Calculated properties

MgSnBr6 in R-3, +3% biaxial strain in the (0001) plane
functional: r2SCAN+D3(BJ)
volume per atom: 29.2 Å^3/atom

hcp Co
functional: MACE-MPA-0 (machine-learned potential)
volume per atom: 10.9 Å^3/atom
measured: volume = 11.07 Å³/atom (diffraction)

Si in C2/m
functional: DFT (r2SCAN)
volume per atom: 21.0 Å^3/atom
measured: Si (Fd-3m): volume = 20.02 Å³/atom (300 K, diffraction)

ordered SrSe0.75Te0.25 in I4/mmm
functional: DFT-PBEsol
volume per atom: 31.4 Å^3/atom